First-principles data

A-type yttrium(III) oxide / hybrid DFT (HSE06) / calculated widest gap near the Fermi level 5.771 eV / calculated gap between filled and empty levels 5.771 eV [experimental value: Y2O3 (Ia-3): band gap 5.6 eV (approximate)]
R8 germanium (space group R-3), Ga_Ge defect (site 1 of 2), 1-in-32 replacement / rSCAN / density of states within about 0.4 eV of the Fermi level 0.118 states/eV per atom
Sr2CoH6 (space group Fm-3m), (111) surface, 12.9 Å thin film / DFT-PBEsol (remark: doubtful: it includes the strain energy of another functional's geometry) / surface energy 0.58 J/m²
ordered In0.5Ga0.5As (space group Pmn21), (100) surface, 12.4 Å thin film / PET-OMat-S (machine-learned potential) / surface energy 0.39 J/m²
MnPdGe, film with its surfaces parallel to the (10-10) planes, thickness of about 10 Å, with substitution of the outermost Pd by Ni / DFT (r2SCAN) / work function 4.48 eV
GaAl2P3 (space group P3m1) / DFT-PBEsol / energy of formation -0.52 eV per atom
TaMoS3Se (space group P3m1), neutral S_Ta defect, 24-site supercell / revTPSS / density of states within about 0.4 eV of the Fermi level 0.152 states/eV per atom
Cs (space group Fm-3m), (110) surface, 10.7 Å film / MACE-MPA-0 (machine-learned potential) / surface energy 0.01 J/m²
GaAlN2 (space group P3m1), O substituting for N (next to 1 Al and 3 Ga), 1 in 16 / DFT-PBEsol / lattice constant a 3.156 Å / lattice constant c 10.24 Å / mean distance from the doped site to its 4 nearest neighbours 1.986 Å / change in volume per atom 1.138 %
SnPbSSe, isolated sheet / WC / ionization potential 4.19 eV
rutile germanium oxide (space group P42/mnm), (110) surface, 9.4 Å thin film / DFT-PBEsol / ionization potential 7.67 eV
Cu4SnP10 (space group R3m), Se substituting for P (site 1 of 4), 1 in 20 / DFT (LDA) (remark: doubtful: it includes the strain energy of another functional's geometry) / substitution energy 0.76 eV
ordered Zr0.5Ti0.5O2 (space group P2/c), (001) surface, 10.2 Å thin film / hybrid DFT (HSE06) / ionization potential 7.10 eV
In2Al4Ga2As5N3 (space group Pm) / r2SCAN+D4 (remark: doubtful: it includes the strain energy of another functional's geometry) / energy of mixing from In2Ga6As5N3 and In2Al6As5N3 in the Pm structure 32.15 meV/atom
ordered Ge0.4Si0.6 (space group P-1), As_Ge defect (next to 2 Ge and 2 Si), 1-in-16 replacement / DFT (r2SCAN) / lattice constant a 3.895 Å / lattice constant b 5.536 Å / lattice constant c 10.33 Å / mean distance from the doped site to its 4 nearest neighbours 2.465 Å / change in volume per atom -0.208 %
YSc2N3 (space group P2/m), neutral Y_Sc defect (site 1 of 3), 24-site supercell, all Δμ = 0 relative to the elemental phases / LAK (remark: doubtful: it includes the strain energy of another functional's geometry) / defect formation energy 0.59 eV
Ti2CSi (space group Pmn21), (100) surface, 8.9 Å thin film / PW91 / density of states within about 0.2 eV of the Fermi level 0.448 states/eV per atom
B27 iron monoboride, (001) surface, 7.9 Å thin film / DFT-PBEsol / net moment 0.81 μB per atom
Li4Mg2AuGa (space group R3m), (11-20) surface, 9.2 Å thin film / DFT-PBE / surface energy 0.74 J/m²
silver(I) sulfide (Ag2S) (space group Cmcm), (100) surface, 4.6 Å thin film / DFT-PBEsol / surface energy 0.32 J/m²
ZrO2, (001) film, about 8 Å thick, with S for the outermost O / SCAN / ionization potential 7.01 eV
LaSi2NbO8 (space group I-4m2), (100) surface, 6.9 Å film / DFT-PBEsol / calculated band gap 2.60 eV
NaLi5MnCl8 (space group Immm) / hybrid DFT (HSE06) / calculated band gap 5.49 eV
Cr2Br3Cl3, sheet / PET-OMat-S (machine-learned potential) (remark: doubtful: the cell and its end members may not have kept one structure) / energy of mixing from CrBr3 and CrCl3 as such sheets 3.128 meV/atom
zinc blende indium(III) antimonide, (110) surface, 11.6 Å thin film / DFT-PBEsol / calculated smallest direct gap 0.623 eV [experimental value: bulk InSb (zinc blende, F-43m): band gap 0.17 eV (300 K, FTIR transmittance)]
ordered Ge0.8Si0.2 (space group C2/m), (100) surface, film thickness: 17.2 Å, termination: H / SevenNet-0 (machine-learned potential) / surface energy relative to the bulk and H2 molecules 0.252 J/m²
BiAsO4 (space group I41/a), (001) surface, 8.7 Å film / LAK / calculated smallest direct gap 3.508 eV
In4GaPAs4 (space group I-4m2), (100) surface, 4.2 Å thin film / DFT-PBEsol / electron affinity 3.94 eV
c-silicon, (111) surface, film thickness: 12.6 Å, termination: H / WC / electron affinity 3.86 eV
AlCu (space group P-6m2), (11-20) surface, 4.1 Å thin film / vdW-DF-cx / density of states within about 0.2 eV of the Fermi level 0.432 states/eV per atom
KO3Br, film with its surfaces parallel to the (11-20) planes, thickness of about 12 Å, with substitution of the outermost O by S / PBEsol+D3 / electron affinity 3.12 eV
CdFeBr4 (space group C2/m), isolated sheet, 2-layer stack / hybrid DFT (HSE06) / net moment 0.67 μB per atom